crystal  symmetry  case  functional  remark  result  measured
HfC  P6<sub>3</sub>/mmc, hexagonal  Sn on the Hf site (Sn<sub>Hf</sub>), 1 of 16 replaced  LDA  doubtful: it includes the strain energy of another functional's geometry  substitutional energy 4.22 eV  -
rutile-type IrO<sub>2</sub> (100)  -  t<sub>film</sub> = 9.0 Å  PBEsol  -  electron work function 6.29 eV  -
alpha-Sn  -  -  PBEsol  -  mean atomic volume 35.1 Å³/atom  volume 34.19 Å³/atom (diffraction)
GeSb2Te4  R3m  sheet, 1 layer  rev-vdW-DF2  doubtful  ionisation energy 4.76 eV  -
SbIn<sub>2</sub>As<sub>3</sub>  P-6m2, hexagonal  -  LDA  -  lattice parameter a 3.887 Å; c lattice constant 10.51 Å  -
ZrPtSi (010)  Pnma, orthorhombic  t<sub>film</sub> = 7.8 Å  PBE  -  computed band gap 0.00 eV  -
BiMn<sub>2</sub>SbO<sub>6</sub>  R3, rhombohedral  Pt on the Mn site (Pt<sub>Mn</sub>) (site 1 of 2), 1 of 6 replaced  HSE06  -  net spin magnetic moment per cell 21 Bohr magnetons; maximum local spin moment 4.380 Bohr magnetons  -
In<sub>2</sub>GaAlO<sub>6</sub>  R3, rhombohedral  -  PW91  -  electron effective mass 0.22 m0  -
Pb<sub>4</sub>SO<sub>3</sub>  -  2D sheet  PBEsol  -  ionisation energy 4.24 eV  -
M'-type YTaO<sub>4</sub>  -  -  MACE-MPA-0+D3(BJ) (machine-learned potential)  -  mean atomic volume 12.4 Å³/atom  volume 12.22 Å³/atom (diffraction)
Cs2LiGaHF5  Cm  -  PBEsol  -  G<sub>H</sub> 10.20 GPa; isotropic Young's modulus in the Voigt–Reuss–Hill (VRH) scheme 26.76 GPa; maximum phonon frequency at Γ (simulation cell) 1695 cm^-1; energy of mixing ΔE<sub>mix</sub> (reference states: Cs<sub>2</sub>LiGaF<sub>6</sub> and Cs<sub>2</sub>LiGaH<sub>6</sub>, both in space group P-3m1) -17.04 meV per atom; isotropic Poisson ratio (VRH) 0.311; longitudinal wave speed c<sub>L</sub> in a polycrystal 2.926 km/s  -
In<sub>3</sub>GaSe<sub>3</sub>S  P3m1, trigonal  Te on the S site (Te<sub>S</sub>), 1 of 4 replaced  PBE+D3(BJ)  -  substitutional energy 0.78 eV  -